DFT results

Ba1 Ir1 O6 Pt1 (P312, no. 149), -0.5% biaxial strain in the (0001) plane by DFT-r2SCAN → net magnetization 0.33 μB per atom
CH7Ga3O (P-1, no. 2) by HSE06+D3(BJ) → calculated smallest direct gap 3.760 eV
Ge5 Sn1 (Cm, no. 8), at 0.5 GPa by DFT-r2SCAN → calculated band gap Eg 0.00 eV
MgAl2SnO6 (P-3m1) by rigid-ion Morse (force field) (remark: doubtful: it relaxed to a cell whose proportions differ from the given one's by over 8%) → volume 10.5 Å³ per atom
WNi3 (Pm-3n) by DFT-r2SCAN → Poisson's ratio (Voigt–Reuss–Hill average) 0.395, polycrystalline P-wave velocity 5.237 km s⁻¹, transverse elastic wave velocity in the polycrystal 2.181 km s⁻¹, Debye temperature from elastic constants 322.9 K
Cs3 Rb1 Se2 (I-42d, no. 122) by DFT-HSE06 → calculated band gap Eg 2.60 eV
tetragonal Zn3P2, -1.2% uniaxial strain along [001] by DFT-r2SCAN → hole effective mass mh* harmonically averaged over directions 0.249 m_0, strain energy 0.698 meV per atom, axial stress under uniaxial loading (tensile positive) -0.936 GPa
PdPtAgZn (I4/mmm) by DFT (LDA) → electronic DOS in a window of about ±0.2 eV centered on the Fermi energy 0.338 states/eV per atom
C6H8Ga2O4 (P-1, no. 2) by DFT (LDA) (remark: doubtful: it includes the strain energy of another functional's geometry) → formation energy per atom -0.69 eV per atom
Ni3 Ru1 Si2 (P-6m2, no. 187) by DFT-r2SCAN → calculated band gap Eg 0.00 eV
Ga1 N2 Ni4 Zn1 (P-6m2, no. 187) by DFT-r2SCAN → bulk modulus B 170 GPa
Co1 Fe1 Pt2 (P4/mmm, no. 123), on the lattice of MoCoPt2 by AM05+SOC → net magnetization 1.37 μB per atom
Ga2 N5 Sc3 (I4/mmm, no. 139), on the lattice of Ga2Al3N5 by DFT-HSE06 → mean nearest-neighbor separation 2.036 Å, average distance from the Sc site to its 6 nearest neighbors 2.060 Å
Al1 F6 Li1 (Fm-3m, no. 225) by DFT-r2SCAN (remark: doubtful: a missing or small moment may come from starting with too little spin, or none) → formation energy per atom -2.49 eV per atom
P4 Ru1 (C2221, no. 20) by r2SCAN+D3(BJ) → volume 15.3 Å³ per atom; vs observed: P4 Ru1 (P-1): volume 15.44 Å³/atom (diffraction)
Al1 Ni2 (Pnma, no. 62), on the lattice of Pd2Al by DFT-r2SCAN → electronic DOS in a window of about ±0.4 eV centered on the Fermi energy 0.837 states/eV per atom
As1 In5 Sb4 (R3m, no. 160) by r2SCAN+rVV10 → electronic DOS in a window of about ±0.2 eV centered on the Fermi energy 0.036 states/eV per atom
Se4 Ta2 Te2 Zr1 (P3m1, no. 156) by r2SCAN+rVV10 → electronic DOS in a window of about ±0.2 eV centered on the Fermi energy 0.552 states/eV per atom
As7 In8 Sb1 (I-42m, no. 121) by MACE-MPA-0 (machine-learned potential) → GH 19.33 GPa, Young's modulus (Voigt–Reuss–Hill average) 51.30 GPa, elastic tensor component C11 64.09 GPa, elastic tensor component C12 42.37 GPa, elastic tensor component C13 42.27 GPa, elastic tensor component C33 63.45 GPa
Al1 As3 Ga3 Sb1 (R3m, no. 160), +2.4% biaxial strain in the (0001) plane, other dimensions held by DFT-r2SCAN (remark: doubtful: the gap is so narrow that the bands may be crossed or inverted) → calculated band gap Eg 0.11 eV
CaBiSe2Br (C2/m) by MACE-MPA-0+D3(BJ) (machine-learned potential) → volume 29.3 Å³ per atom
Cu2 Pt2 Zn1 (R-3m, no. 166) by r2SCAN+rVV10 → electronic DOS in a window of about ±0.2 eV centered on the Fermi energy 0.407 states/eV per atom
Y3NiLiCuAl3 (P-62c), +2.4% biaxial strain in the (0001) plane, other dimensions held by AM05 → electronic DOS in a window of about ±0.4 eV centered on the Fermi energy 0.808 states/eV per atom
Ge1 K2 Se4 Zn1 (P4/nbm, no. 125), on the lattice of Rb2ZnGeSe4 by B3LYP → calculated smallest direct gap 2.737 eV
La2Ni2O5 (C2/c) by DFT-r2SCAN → volume 12.6 Å³ per atom
Mo1 Nb1 Te6 W1 (P3m1, no. 156) by r2SCAN+rVV10 → elastic tensor component C33 36.07 GPa, elastic tensor component C44 16.29 GPa, Poisson's ratio (Voigt–Reuss–Hill average) 0.226
Cd3 Mg1 S3 Se1 (Amm2, no. 38) by DFT-PBEsol → hole effective mass mh* harmonically averaged over directions 0.309 m_0, 50th-percentile optical transition energy 5.481 eV
Au2 Ba2 F2 S1 Te1 (P4mm, no. 99) by DFT-HSE06 (remark: doubtful: two programs disagree under PBEsol) → unit-cell edge length c 9.409 Å
Kr (P63/mmc, no. 194) by rVV10 → hole effective mass mh* harmonically averaged over directions 1.771 m_0
Sb3 Sc4 Se1 (Cmmm, no. 65), +1% biaxial strain in the (001) plane by DFT-PBEsol → volume 23.6 Å³ per atom
Al1 Ga1 Sb5 Tl3 (Imm2, no. 44) by DFT-r2SCAN → theoretical density 6.462 g/cm^3, mean nearest-neighbor separation 2.770 Å, lattice parameter a 4.564 Å, b lattice parameter 4.565 Å, unit-cell edge length c 32.53 Å, average distance from the Tl site to its 4 nearest neighbors 2.870 Å
Mn3 Mo1 O6 (R-3, no. 148) by GW (G₀W₀@r2SCAN) (remark: doubtful: the result may have an error that comes from the set-up or the analysis) → spectral reflectance at 589 nm 23.38 %, index of refraction n for 589 nm light 1.656, extinction coefficient k at 589 nm 1.262